DFT results

According to MACE-MPA-0 (machine-learned potential), ScInO₃ (Cm, no. 8) has a lowest ω_opt(Γ) (< 0 if imaginary) of 63.88 cm^-1.

At the r²SCAN+rVV10 level, NiBr₂ (R3̄m, no. 166) ((0001)-plane biaxial strain: +2.4%, cell clamped out of plane) shows a lowest ω_opt(Γ) (< 0 if imaginary) of 104.2 cm^-1.

At the PBE+D3(BJ) level, NbWS₄ (P6̄m2, no. 187) (under uniaxial strain of +2% in the [112̄0] direction) shows an average transverse strain of -0.367 %.

At the PET-OMat-S+D3(BJ) (machine-learned potential) level, In₂SeS (R3m, no. 160) shows a VRH shear modulus G of 17.05 GPa, a VRH-averaged elastic modulus E of 43.23 GPa, an elastic modulus C11 of 76.72 GPa, an elastic modulus C12 of 25.18 GPa, an elastic modulus C13 of 14.25 GPa and an elastic modulus C33 of 38.26 GPa.

According to PBE0, Ge2TeSe (R3m) (-3% biaxial strain in the (0001) plane) has a calculated lowest direct bandgap of 0.985 eV.

At the PET-OMat-S (machine-learned potential) level, Hf₃Si₃N₈ (P6̄, no. 174) shows a volume per atom of 14 A^3/atom.

At the DFT-PBE level, AgCuHgI4 (P222) (+2% biaxial strain in the (001) plane) shows a calculated lowest direct bandgap of 0.560 eV.

According to DFT-PBEsol, In3GaNAs3 (Pmm2) (remark: without LO-TO splitting) has an ω_max(Γ) of 388 cm^-1.

According to DFT (LDA), Pb₇SSe₃Te₃ (Cm, no. 8) has a volume per atom of 29 A^3/atom.

When PtSe2 (layered, P-3m1) is measured, the C33 is 31.8 GPa (film, low-frequency Raman and coherent phonon spectroscopy). According to rev-vdW-DF2, 1T-PtSe₂ (in the unit cell of PtS₂) has an elastic modulus C13 of 94.77 GPa, an elastic modulus C33 of 121.8 GPa, an elastic modulus C44 of 75.02 GPa and a ν (Hill average) of 0.319.

According to PBE0@PBE, Zn₈S₂Se₃Te₃ (Pm, no. 6) (biaxial ε∥ = -4.5%, (001) plane) has a calculated lowest direct bandgap of 1.735 eV.

In experiments on Fe (Im-3m), the saturation moment per atom is 2.22 μB (ground state). At the LDA (VWN) level, bcc Fe shows a net magnetic moment μ of 2.1 μ_B/atom.

According to DFT-PBEsol, Li2Si2O5 (Ccc2) has a calculated Eg of 5.2 eV.

According to PET-OMAD-S (machine-learned potential), B2 LaMg (biaxial ε∥ = +0.5%, (110) plane) has a lowest ω_opt(Γ) (< 0 if imaginary) of 187.6 cm^-1.

At the DFT-PBE level, CaBiI (Fmmm, no. 69) (under 2 GPa) shows a lattice parameter a of 6.922 Å, a b lattice parameter of 9.596 Å, a lattice parameter c of 11.71 Å, a volumetric mass density of 6.423 g/cm^3, an average distance from each atom to its closest neighbor of 3.123 Å and a d_min(Bi–first shell) of 3.110 Å.

According to DFT-PBE, a two-dimensional structure of WS₂ has an average in-plane Young's modulus of the sheet of 139.0 N/m.

According to MACE-MPA-0 (machine-learned potential), Ti₂GaAl (P4/mmm, no. 123) (biaxial ε∥ = +2.25%, (001) plane) has a volume per atom of 16 A^3/atom.

According to DFT-PBE, KSrTiBiO₆ (F4̄3m, no. 216) (in the unit cell of KSrZrBiO₆) has an average distance from each atom to its closest neighbor of 2.224 Å and a mean distance between the titanium site and the 6 closest atoms of 2.021 Å.

In the lab, unstrained CsAu (Pm-3m) shows an optical gap of 2.6 eV (optical absorption). At the DFT-HSE06 level, CsAu (Pm3̄m, no. 221) (under uniaxial strain of -1.5% in the [111] direction) shows a calculated Eg of 0.9 eV.

According to DFT-PBE, Fe₂SnSi (P6̄m2, no. 187) (under 9 GPa) has an electronic density of states near the Fermi level (within about 0.4 eV) of 0.888 states/eV per atom, a spin polarization around the Fermi energy of -59.17 % and a largest local spin magnetic moment μ_spin of 1.122 Bohr magnetons.

At the rSCAN level, HfPdGe (P4/nmm, no. 129) (remark: doubtful: it includes the strain energy of another functional's geometry) shows a formation energy of -0.3 eV per atom.

At the DFT-PBEsol level, MnRh₂O₄ (Fd3̄m, no. 227) (biaxial ε∥ = -1.2%, (001) plane) shows a volumetric mass density of 6.987 g/cm^3, an average distance from each atom to its closest neighbor of 2.015 Å, a d_min(Rh–first shell) of 2.038 Å, a longest Rh–neighbour distance in the first coordination sphere of 2.045 Å and a lattice strain perpendicular to the (001) planes of 1.534 %.

At the DFT-PBEsol level, WMoO₆ (P2₁, no. 4) (biaxial ε∥ = +2.4%, (001) plane) shows an elastic strain energy of 2.505 meV per atom and a mean in-plane stress (negative in compression) of 1.552 GPa.

At the DFT (LDA) level, ReRu₉ (P6̄m2, no. 187) (biaxial ε∥ = +0.5%, (0001) plane) shows a volume per atom of 13 A^3/atom.

At the PET-OMat-S (machine-learned potential) level, PbSiGe₆ (Amm2, no. 38) (under uniaxial strain of -1.6% in the [010] direction) shows an elastic strain energy of 1.731 meV per atom and a uniaxial normal stress (compression negative) of -1.371 GPa.

According to DFT-PBE, LiTl₂InF₆ (Fm3̄m, no. 225) has a volume per atom of 16 A^3/atom.

At the DFT-PBEsol level, Pb₂HfZrO₆ (R3m, no. 160) (under uniaxial strain of +0.5% in the [112̄0] direction) shows an average transverse strain of -0.158 %.

According to HSE03, ZnCdCuO3 (P4mm) (remark: doubtful: a missing or small moment may come from starting with too little spin, or none) has a net magnetic moment μ of 0.0 μ_B/atom.

At the PET-MAD-S 1.6 (machine-learned potential) level, Pt2Pd2GeSi3 (Pm) (-1.6% biaxial strain in the (001) plane) shows an elastic strain energy of 6.076 meV per atom and a mean in-plane stress (negative in compression) of -4.028 GPa.

According to DFT-PBEsol, Fe₃Sb (Pm3̄m, no. 221) has a bulk elastic modulus of 130 GPa.

At the DFT-PBE level, KSrIn₃P₄ (P4̄3m, no. 215) shows an electron effective mass m* of 0.07 m₀.

According to DFT (LDA), CoCu (Cmmm, no. 65) (under 10 GPa) has a net magnetic moment μ of 0.7 μ_B/atom.